DFT results

MnFe2Ni9 (space group No. 164), -1.5% axial strain in the [11-20] direction by MEAM (force field) → volume per atom 11.2 Å³ per atom
Ag2S (space group No. 224) by GGA-PBE → volume per atom 27.3 Å³ per atom; vs expt.: Ag2S (P21/c): volume 18.90 Å³/atom (diffraction)
Ba2ZrTiO6 (space group No. 25), at a pressure of 6 GPa by rigid-ion Morse (force field) (remark: doubtful) → volume per atom 13.4 Å³ per atom
β-Sn3N4 (space group No. 176) by PBEsol+D3 → volume per atom 16.8 Å³ per atom
CoO (space group No. 131) by PET-OMat-S (machine-learned potential) → volume per atom 11.9 Å³ per atom; vs expt.: CoO (Fm-3m): volume 9.68 Å³/atom (diffraction)
Pb3C2Ge (space group No. 156) by DFT-LDA → volume per atom 20.9 Å³ per atom
wurtzite InP (space group P63mc), +3.6% uniaxial strain along [0001] by GFN1-xTB (tight binding) → volume per atom 27.2 Å³ per atom; vs expt.: unstrained InP (F-43m): volume 25.03 Å³/atom (diffraction)
L12 NiPd3 by r²SCAN (remark: doubtful) → volume per atom 14.1 Å³ per atom